First-principles data

With PBE, we obtain for B2 PdCu (Pm-3m) (ε_biax = -2.4% in the (001) plane) a volume of 13.6 Å3/atom. When unstrained PdCu (Pm-3m) is measured, the volume is 13.34 Å³/atom (diffraction).
Calculations on ScAlRh2 (P4/mmm) with r²SCAN+rVV10 yield a volume of 14.7 Å3/atom.
Calculations on ordered In0.5Al0.5N (R3m) with PBE yield an effective mass of electrons of 0.13 m0.
With HSE06@PBE, we obtain for BeHgS2 (R3m) (+3.6% uniaxial strain along [0001], other dimensions held) a calculated minimum direct band gap of 1.524 eV.
Calculations on zinc-blende BAs (uniaxially strained by +2.4% along [001]) with PBEsol yield a volume of 13.8 Å3/atom. Experiment gives unstrained BAs (F-43m) a volume of 13.63 Å³/atom (diffraction).
Calculations on B1 HfN (ε_biax = -1.2% in the (110) plane) with r2SCAN yield a N(E) within ~0.2 eV of EF of 0.292 states/eV per atom, an average Fermi velocity of 11.17 10⁵ m/s, a ħω_p (directional average) of 9.422 eV, a (ρλ)_avg over directions of 6.506 10⁻¹⁶ Ω m², a strain energy per atom of 5.648 meV/atom and a mean in-plane stress σ∥ (positive = tensile) of -6.695 GPa. Experimentally, HfN (Fm-3m) has a plasma energy of 8.09 eV (film, 295 K, Drude-Lorentz fit to published optical spectra).
With PBEsol, we obtain for LaTl (Pm-3m) (at the lattice parameters of CaTl) an avg. NN distance rNN of 3.311 Å and an average nearest-neighbor distance at the 8-coordinate La site of 3.311 Å.
With PBE+D3, we obtain for Al4PN3 (R3m) a volume of 12.4 Å3/atom.
With SevenNet-l3i5+D3(BJ) (machine-learned potential), we obtain for HfSiC2 (P3m1) (ε_biax = -1.6% in the (0001) plane) a volume of 13.1 Å3/atom.
With HSE06@PBE, we obtain for KLaS2 (R-3m) (+4.5% biaxial strain parallel to (0001), zero out-of-plane strain) a calculated minimum direct band gap of 4.019 eV.
Calculations on K2NaInF6 (Fm-3m) with LDA yield a volume of 14.6 Å3/atom.
With r2SCAN, we obtain for Ta2WCN2 (P3m1) a lowest optical phonon frequency at Γ (imaginary shown as negative) of 128.6 1/cm.
Calculations on fcc Cu (3 GPa) with PBEsol yield a calculated VBM–CBM gap of 0.00 eV. In the lab, Cu (Fm-3m) at ambient pressure shows a band gap of 0 eV (a metal, no gap).
With MEAM (force field), we obtain for 2H-AlN (ε_biax = -0.75% in the (0001) plane) a strain energy per atom of 1.326 meV/atom and a mean in-plane stress σ∥ (positive = tensile) of -2.760 GPa.
Calculations on L12 TiPd3 (Pm-3m) with PBEsol yield an electron-phonon coupling constant λ of 0.067 and a 300 K electron mean free path of 43.46 nm.
Calculations on TaWMoRh (F-43m) with WC yield a calculated VBM–CBM gap of 0.00 eV.
With PBEsol, we obtain for rock-salt TiN (Fm-3m) an electron-phonon coupling constant λ of 0.673 and a 300 K electron mean free path of 4.337 nm.
With PBEsol, we obtain for NbMo5Pt2 (P-4m2) a bulk modulus B0 of 276 GPa.
Calculations on NaYS2 (R-3m) (at 0.5 GPa) with SCAN yield a calculated VBM–CBM gap of 2.68 eV. When NaYS2 (R-3m) is measured, the band gap is 4.01 eV (doped, band edge in photoluminescence excitation).
Calculations on TiTaMoAl5 (P4/mmm) with PET-OMAD-S (machine-learned potential) (remark: without LO-TO splitting) yield a highest optical phonon frequency at Γ of 334 1/cm.
Calculations on rock-salt MgSe (Fm-3m) (uniaxially strained by +1.5% along [110]) with PBEsol yield a bulk modulus B0 of 63 GPa. In the lab, MgSe (Fm-3m) shows a bulk modulus of 62.8 GPa (powder, energy-dispersive X-ray diffraction under pressure).
With PBEsol, we obtain for ordered In0.25Ga0.5Al0.25P (I-42m) a calculated minimum direct band gap of 1.484 eV.
With PBEsol, we obtain for MgSiO3 (R-3c) an effective mass of electrons of 0.36 m0.
Calculations on CuAl3 (I4/mmm) with PBEsol yield a bulk modulus B0 of 100 GPa.
With PBEsol, we obtain for KCuO2 (C2/m) a volume of 14.6 Å3/atom. Experiment gives KCuO2 (Cmcm) a volume of 17.33 Å³/atom (diffraction).
With PBEsol, we obtain for CuAlSe2 (R-3m) (remark: without LO-TO splitting) a highest optical phonon frequency at Γ of 373 1/cm.
Calculations on InAl2SbAs2 (I-4m2) with PBEsol yield a volume of 26.7 Å3/atom.
With PBEsol, we obtain for ZB GaAs (3 GPa) a lattice parameter a of 5.617 Å, a density of 5.421 g/cm³, an avg. NN distance rNN of 2.432 Å, a shortest Ga–X distance (X in the first shell) of 2.432 Å, a longest Ga–X distance (X = first-shell neighbor) of 2.432 Å and a volumetric strain of -3.772 %. Experiment gives GaAs (F-43m) at ambient pressure a = 5.653 Å (300 K). Experiment gives GaAs (zincblende, F-43m) at ambient pressure a density of 5.35 g/cm³ (300 K).
With TPSS, we obtain for BAlP2 (R3m) a calculated VBM–CBM gap of 0.68 eV.
Calculations on theta-TaN with PBEsol yield a volume of 10.6 Å3/atom. In the lab, it shows a volume of 10.78 Å³/atom (diffraction).
Calculations on Al2CGe (P6_3/mmc) with MACE-MPA-0 (machine-learned potential) yield a C44 of 12.15 GPa, an isotropic Poisson ratio (VRH) of 0.359, a longitudinal sound speed in the polycrystalline material of 6.011 km s⁻¹, a transverse sound velocity vt of the polycrystalline aggregate of 2.818 km s⁻¹ and a θD^el of 392.3 K.
With r2SCAN, we obtain for AlB2-type MgB2 a resistivity–mean free path product in the basal plane of 8.548 10⁻¹⁶ Ω m² and a ρ0λ along c of 10.99 10⁻¹⁶ Ω m².